Calculated properties

We ran r2SCAN+rVV10 on Sr<sub>3</sub>SbAs (P2<sub>1</sub>/c, monoclinic) and found that its volume is 35 Å³/atom.

When SrGa2Te4 (Cccm) is measured, the volume is 32.54 Å³/atom (diffraction). When SrGa<sub>2</sub>Te<sub>4</sub> (I422, tetragonal) is calculated with DFT (r2SCAN), the volume is 34 Å³/atom.

When Mg5Ta3N8 (R-3m) is calculated with DFT (r2SCAN), the volume is 10 Å³/atom.

We ran DFT (r2SCAN) on ScIn<sub>3</sub>O<sub>6</sub> (Ia-3, cubic) and found that its volume is 13 Å³/atom.

When RbBeBr<sub>3</sub> (C2/m, monoclinic) is calculated with r2SCAN+rVV10, the volume is 29 Å³/atom.

We ran r2SCAN0 on Ag<sub>8</sub>Bi<sub>7</sub>GaF<sub>32</sub> (C2/m, monoclinic) and found that its volume is 15 Å³/atom.

When Pd<sub>2</sub>Be (I4/mmm, tetragonal) is calculated with DFT (r2SCAN), the volume is 12 Å³/atom.

We ran DFT (r2SCAN) on MgZr<sub>3</sub>N<sub>4</sub> (I4/mmm, tetragonal) and found that its volume is 12 Å³/atom.

We ran r2SCAN0 on Pd<sub>8</sub>Pt<sub>7</sub>TaF<sub>48</sub> (P-1, triclinic) and found that its volume is 13 Å³/atom.

We ran DFT (r2SCAN) on LiNi<sub>3</sub>O<sub>4</sub> (P-1, triclinic) and found that its volume is 9 Å³/atom.

We ran DFT (r2SCAN) on Sr<sub>3</sub>Pd<sub>4</sub>As<sub>4</sub> (Pmmm, orthorhombic) and found that its volume is 22 Å³/atom.

When Pr2Zr2O7 (Fd-3m) is calculated with hybrid DFT (HSE06), the volume is 14 Å³/atom.

We ran hybrid DFT (HSE06) on TlSO3F (Pnma) and found that its volume is 18 Å³/atom.

We ran DFT (r2SCAN) on V<sub>6</sub>Mo<sub>5</sub>Ir (Immm, orthorhombic) and found that its volume is 14 Å³/atom.

We ran DFT (r2SCAN) on ZnMn<sub>2</sub>Se<sub>4</sub> (Fd-3m, cubic) and found that its volume is 22 Å³/atom.

We ran DFT (r2SCAN) on Ti<sub>32</sub>BN<sub>40</sub> (P1, triclinic) (no spin) and found that its volume is 10 Å³/atom.